Computed values

With WC, we obtain for B4AlPSb4 (R3m) a volume of 19 Å³/atom. Calculations on CaTiO3 (calcium titanium oxide) (R3c) with rigid-ion Morse (force field) (remark: doubtful) yield a volume of 11 Å³/atom. In the lab, CaTiO3 (Pnma) shows a volume of 11.17 Å³/atom (diffraction). Calculations on RuB (P-6m2) (+2.4% biaxial strain in the (11-20) plane) with HSE06 hybrid DFT yield a volume of 10 Å³/atom. With BLYP, we obtain for Ga3BN3As (P3m1) a volume of 13 Å³/atom.